First-principles data

Compound	Space group	Case	Functional	Remark	Result	experimental value
SrYAgSSe2	Cmcm	-	PET-OMat-S (machine-learned potential)	-	shear modulus (Hill average) 25.48 GPa; Young's modulus (Hill average) 65.09 GPa; Poisson's ratio (Hill average) 0.277; longitudinal speed of sound in a polycrystal 3.953 km/s; transverse speed of sound in a polycrystal 2.195 km/s; elastic Debye temperature 249.5 K	-
CuGeO3	P21/c	-	PBEsol+DMFT	-	largest lasting moment of a d shell in the paramagnet 0.878 μB; largest instantaneous moment of a d shell 0.950 μB	-
Zn<sub>4</sub>MgO<sub>5</sub>	Immm, #71	Cd-for-Zn substitution (site 1 of 2), on 1 of 20 sublattice sites	PBEsol+D3(BJ)	-	computed widest gap near the Fermi level 1.124 eV; computed gap between filled and empty levels 1.124 eV	Mg0.2Zn0.8O (wurtzite, P63mc): band gap 3.58 eV (film, 300 K, UV-Vis transmittance and reflectance)
(1 0 0) K<sub>3</sub>OBr surface	P4/mbm, #127	18.2 Å thick film	LDA	-	ionization energy 2.03 eV	-
AlSc<sub>2</sub>YN<sub>4</sub>	Cmmm, #65	Se-for-N substitution (next to 1 Al, 4 Sc and 1 Y), on 1 of 16 sublattice sites	HSE06	doubtful: it includes the strain energy of another functional's geometry	substitution energy 2.98 eV	-
(0 1 0) HgPb<sub>2</sub>O<sub>2</sub>Cl<sub>2</sub> surface	C2/m, #12	7.8 Å thick film	PBEsol	-	computed band gap 2.60 eV	-
Zr2PtPdGa2	P-6m2	(11-20) surface, 11.2 Å film	HSE06	-	density of states within about 0.2 eV of the Fermi level 0.575 states/eV per atom	-
Rb2PdP2	Cmcm	-	MACE-MPA-0 (machine-learned potential)	-	formation energy -0.53 eV per atom	-
ScAgPtO4	Imma	neutral O vacancy (next to 1 Ag, 2 Pt and 1 Sc), 28-atom cell	AM05	-	computed widest gap near the Fermi level 0.367 eV; computed gap between filled and empty levels 0.367 eV	-
(1 0 0) Bi<sub>2</sub>Zn<sub>2</sub>Ba surface	I4/mmm, #139	5.0 Å thick film	r2SCAN	-	work function 3.92 eV	-
InTi<sub>2</sub>S	R3m, #160	neutral vacant In site, calculated in a cell of 28 atoms	HSE06	-	density of states within about 0.4 eV of the Fermi level 0.593 states/eV per atom	-
(1 0 0) CuAgSb surface	I4/mmm, #139	6.3 Å thick film	PBEsol	-	surface energy 0.84 J/m²	-
IrCaB	C2/m, #12	Ta-for-Ca substitution, on 1 of 12 sublattice sites	PBEsol	-	substitution energy 1.72 eV	-
Cu2CoSnSe4	I-42m	-	r2SCAN+rVV10	-	largest spin moment on one atom 2.292 μB	-
SnS<sub>2</sub>	Fd-3m, #227	-	HSE06	-	computed widest gap near the Fermi level 2.170 eV; computed gap between filled and empty levels 2.170 eV	SnS2 (P-3m1): band gap 2.17 eV
Mn5Si3-type Zr<sub>5</sub>Si<sub>3</sub>	P6<sub>3</sub>/mcm, #193	Ga-for-Si substitution, on 1 of 12 sublattice sites	r2SCAN+rVV10+SOC	-	density of states within about 0.4 eV of the Fermi level 0.480 states/eV per atom	-
(10-10) Ga<sub>5</sub>PtSc<sub>3</sub> surface	P-62m, #189	22.9 Å thick film	HSEsol	-	work function 3.87 eV	-
Tl2ReCl6	Fm-3m	(111) surface, 11.2 Å film	HSE06	not the ground state	mean distance to the nearest neighbour 2.577 Å; distance between the film's outermost nuclei 8.542 Å; shortest distance between two atoms 2.345 Å	-
Sn<sub>4</sub>In<sub>2</sub>NiSc<sub>2</sub>	Cmmm, #65	-	PBEsol	-	lowest optical phonon at the zone centre (negative if imaginary) 49.34 cm⁻¹	-
Ni<sub>4</sub>Pt<sub>3</sub>	R-3m, #166	-	PBEsol	-	lattice constant a 2.644 Å; lattice constant c 44.19 Å	-
Sr2IrGaO6	C2/m	-	PBEsol	-	density of states within about 0.4 eV of the Fermi level 0.483 states/eV per atom; spin polarisation near the Fermi level -22.23 %; largest spin moment on one atom 0.834 μB	-
ScSeS	P-1	neutral Se vacancy, 36-atom cell	PBEsol0	-	computed widest gap near the Fermi level 2.345 eV; computed gap between filled and empty levels 2.345 eV	-
NiCo<sub>3</sub>Fe<sub>4</sub>	Pmmm, #47	neutral vacant Co site (14-fold site), 32-atom host supercell, chemical potentials taken from the elemental phases	MACE-MPA-0 (machine-learned potential)	-	formation energy 1.68 eV	-
D019 InTi<sub>3</sub>	P6<sub>3</sub>/mmc, #194	-	v2-sregTM	doubtful: the average over energy may be far from the value at the Fermi level itself, and can even change the other way	density of states within about 0.4 eV of the Fermi level 1.219 states/eV per atom	-